- Nb4Rh3V [P-4m2, #115]: PBE maximum local moment m_max 0.76 Bohr magnetons, volume magnetization μ0M 0.10 T, magnitude of the spin polarization at the Fermi level 23 %, energy by which FM order is favored over the best competing order 0.0 meV per magnetic atom
- Cr2O7P2 [C2/m, #12]: r²SCAN+rVV10 maximum local moment m_max 3.09 Bohr magnetons, volume magnetization μ0M 0.00 T, energy by which FM order is favored over the best competing order -9 meV per magnetic atom
- Cl3TlV [P63/mmc, #194]: HSE06 maximum local moment m_max 2.44 Bohr magnetons, volume magnetization μ0M 0.00 T, energy by which FM order is favored over the best competing order -116 meV per magnetic atom
- MnPO4·6H2O [P1, #1]: r2SCAN (remark: the magnetic order is undecided) maximum local moment m_max 3.35 Bohr magnetons, volume magnetization μ0M 0.24 T, energy by which FM order is favored over the best competing order 0.0 meV per magnetic atom
- CoF6Mo [R-3, #148]: r²SCAN+U maximum local moment m_max 2.65 Bohr magnetons, energy by which FM order is favored over the best competing order -22 meV per magnetic atom
- Mg2Mn2O9Ta2 [P-3c1, #165]: r²SCAN+U maximum local moment m_max 4.20 Bohr magnetons, volume magnetization μ0M 0.00 T, energy by which FM order is favored over the best competing order -30 meV per magnetic atom
- CdFeTe2 [Pmc21, #26]: r²SCAN+rVV10 maximum local moment m_max 3.30 Bohr magnetons, volume magnetization μ0M 0.00 T, energy by which FM order is favored over the best competing order -72 meV per magnetic atom
- AsFNi2O4 [I41/amd, #141]: r²SCAN+U maximum local moment m_max 1.72 Bohr magnetons, volume magnetization μ0M 0.00 T, energy by which FM order is favored over the best competing order -9 meV per magnetic atom
- Cr2O6V [P42/mnm, #136]: r²SCAN+U+rVV10 maximum local moment m_max 2.08 Bohr magnetons, volume magnetization μ0M 0.68 T, magnitude of the spin polarization at the Fermi level 100 %, energy by which FM order is favored over the best competing order 45.5 meV per magnetic atom
- FeO [P4/nmm, #129]: r²SCAN+rVV10 maximum local moment m_max 3.46 Bohr magnetons, volume magnetization μ0M 0.00 T, magnitude of the spin polarization at the Fermi level 0.0 %, energy by which FM order is favored over the best competing order -23 meV per magnetic atom [experiment: FeO (Fm-3m): ordered moment = 4.03 μB (for Fe, for the composition Fe₀.₉₉O, at 8 K, by neutron diffraction, on a powder)]
- BeSiU [P63/mmc, #194]: r2SCAN maximum local moment m_max 2.19 Bohr magnetons, volume magnetization μ0M 0.00 T, magnitude of the spin polarization at the Fermi level 0.0 %
- O4TiU [C2/c, #15]: r2SCAN maximum local moment m_max 1.65 Bohr magnetons, volume magnetization μ0M 0.32 T, energy by which FM order is favored over the best competing order 1 meV per magnetic atom
- CuO2Pb [Imma, #74]: r2SCAN maximum local moment m_max 0.54 Bohr magnetons, volume magnetization μ0M 0.00 T, energy by which FM order is favored over the best competing order -80 meV per magnetic atom
- Na2UF6 [Fddd]: r²SCAN+U (remark: the magnetic order is undecided) maximum local moment m_max 1.66 Bohr magnetons, volume magnetization μ0M 0.15 T, energy by which FM order is favored over the best competing order 0.0 meV per magnetic atom
- U2Os2C [Pmmm]: r2SCAN maximum local moment m_max 1.46 Bohr magnetons, volume magnetization μ0M 0.00 T, magnitude of the spin polarization at the Fermi level 0.0 %, energy by which FM order is favored over the best competing order -52 meV per magnetic atom
- CaGd3SbO4 [Cm]: PBE maximum local moment m_max 6.75 Bohr magnetons, volume magnetization μ0M 0.00 T, energy by which FM order is favored over the best competing order -12 meV per magnetic atom
- Tl5Cu3Br9 [Cm]: r²SCAN+rVV10 maximum local moment m_max 0.31 Bohr magnetons, volume magnetization μ0M 0.00 T, energy by which FM order is favored over the best competing order -8 meV per magnetic atom
- FeLi4Pt5 [P-6m2, #187]: r2SCAN (remark: the magnetic order is undecided) maximum local moment m_max 3.21 Bohr magnetons, volume magnetization μ0M 0.00 T, magnitude of the spin polarization at the Fermi level 0.0 %, energy by which FM order is favored over the best competing order 0.0 meV per magnetic atom
- BaLaZnRuO6 [P1]: r2SCAN maximum local moment m_max 1.53 Bohr magnetons, volume magnetization μ0M 0.00 T, energy by which FM order is favored over the best competing order -22 meV per magnetic atom
- Fe17Sc2 [R-3m, #166]: r2SCAN maximum local moment m_max 2.90 Bohr magnetons, volume magnetization μ0M 1.99 T, magnitude of the spin polarization at the Fermi level 40 %, energy by which FM order is favored over the best competing order 123 meV per magnetic atom
- CrSbO3 [Pnma]: r²SCAN+U maximum local moment m_max 2.45 Bohr magnetons, volume magnetization μ0M 0.00 T, energy by which FM order is favored over the best competing order -4 meV per magnetic atom
- Mn3Se4Te2 [P3m1, #156]: r²SCAN+rVV10 maximum local moment m_max 3.47 Bohr magnetons, volume magnetization μ0M 0.53 T, magnitude of the spin polarization at the Fermi level 67 %, energy by which FM order is favored over the best competing order 13 meV per magnetic atom
- CCoLu [P42/mmc, #131]: r2SCAN maximum local moment m_max 1.31 Bohr magnetons, volume magnetization μ0M 0.00 T, magnitude of the spin polarization at the Fermi level 0.0 %, energy by which FM order is favored over the best competing order -55 meV per magnetic atom
- GaMn2TiV [I4mm, #107]: r2SCAN (remark: the magnetic order is undecided) maximum local moment m_max 3.27 Bohr magnetons, volume magnetization μ0M 0.51 T, magnitude of the spin polarization at the Fermi level 45 %
- FeNa2NiO4 [Pc, #7]: r²SCAN+U (remark: the magnetic order is undecided) maximum local moment m_max 3.95 Bohr magnetons, volume magnetization μ0M 0.85 T, energy by which FM order is favored over the best competing order 0.0 meV per magnetic atom
- GaTiZr [P4/nmm, #129]: r2SCAN maximum local moment m_max 0.72 Bohr magnetons, volume magnetization μ0M 0.18 T, magnitude of the spin polarization at the Fermi level 13 %, energy by which FM order is favored over the best competing order 3 meV per magnetic atom
- FeGeLi [Pmmn, #59]: r2SCAN maximum local moment m_max 2.74 Bohr magnetons, volume magnetization μ0M 0.71 T, magnitude of the spin polarization at the Fermi level 12 %
- MnO6OsY [P312, #149]: r²SCAN+U maximum local moment m_max 2.73 Bohr magnetons, volume magnetization μ0M 0.00 T, energy by which FM order is favored over the best competing order -6 meV per magnetic atom
- Gd2P4Y3 [P-3m1, #164]: r²SCAN+rVV10 maximum local moment m_max 7.29 Bohr magnetons, volume magnetization μ0M 0.00 T, magnitude of the spin polarization at the Fermi level 0.0 %, energy by which FM order is favored over the best competing order -18.2 meV per magnetic atom
- CrAg6Ge6 [P-3m1]: PBE maximum local moment m_max 3.54 Bohr magnetons, volume magnetization μ0M 0.00 T, magnitude of the spin polarization at the Fermi level 0.0 %, energy by which FM order is favored over the best competing order -406 meV per magnetic atom
- GdPbRh [P-62m, #189]: r2SCAN maximum local moment m_max 7.08 Bohr magnetons, volume magnetization μ0M 0.00 T, magnitude of the spin polarization at the Fermi level 0.0 %, energy by which FM order is favored over the best competing order -1 meV per magnetic atom
- HfNb3Co8 [R3m]: r2SCAN maximum local moment m_max 1.65 Bohr magnetons, volume magnetization μ0M 0.86 T, magnitude of the spin polarization at the Fermi level 16 %, energy by which FM order is favored over the best competing order 31 meV per magnetic atom